DFT results

LDA gives AsIn3S2 [Immm, orthorhombic] (remark: doubtful: it includes the strain energy of another functional's geometry) an enthalpy of formation of -0.43 eV per atom.
GGA-PBEsol gives Co2Rb2RhS4 [Fmmm, orthorhombic] an enthalpy of formation of -0.73 eV per atom.
LDA predicts that Ir2TaTi [P4/mmm, tetragonal] (remark: doubtful: it includes the strain energy of another functional's geometry) has an enthalpy of formation of -0.72 eV per atom.
PET-OMat-S (machine-learned potential) gives B4MoV2 [Immm, orthorhombic] an enthalpy of formation of -0.66 eV per atom.
PET-OMat-S (machine-learned potential) predicts that Bi2ClS3ScSe [Cm, monoclinic] (remark: doubtful: it relaxed to a cell whose proportions differ from the given one's by over 8%) has an enthalpy of formation of -0.97 eV per atom.
PET-OMat-S (machine-learned potential) predicts that Zr2Ti3Ni2 [C2/m] has an enthalpy of formation of -0.22 eV per atom.
r²SCAN gives A15 AuZr3 [Pm-3n, cubic] an enthalpy of formation of -0.38 eV per atom.
HSE06+D3(BJ) predicts that MoReSe8TaW [Pmm2, orthorhombic] has an enthalpy of formation of -0.64 eV per atom.
GGA-PBEsol predicts that PtSnS [Pca21] has an enthalpy of formation of -0.65 eV per atom.
LDA predicts that Si3Ge2C [Cmc21] has an enthalpy of formation of 0.07 eV per atom.
r²SCAN gives C3Cr2Hf2 [R3m, rhombohedral] (remark: doubtful) an enthalpy of formation of -0.46 eV per atom.
HSE gives ordered Sn0.2Ge0.8Se0.4Te0.6 [R3m, rhombohedral] an enthalpy of formation of -0.12 eV per atom.
GGA-PBEsol predicts that NiPt3Cu12 [Im-3m] has an enthalpy of formation of -0.09 eV per atom.
r²SCAN-L predicts that palladium trifluoride (PdF3) [P321, trigonal] (remark: doubtful: it includes the strain energy of another functional's geometry) has an enthalpy of formation of -1.34 eV per atom. When PdF3 (R-3) is measured, the formation enthalpy is -482 kJ/mol.
PET-OMAD-S (machine-learned potential) gives V8Au [I4/mmm] an enthalpy of formation of -0.04 eV per atom.
GGA-PBEsol predicts that C6Hf2Ta3V [C2/m, monoclinic] has an enthalpy of formation of -0.75 eV per atom.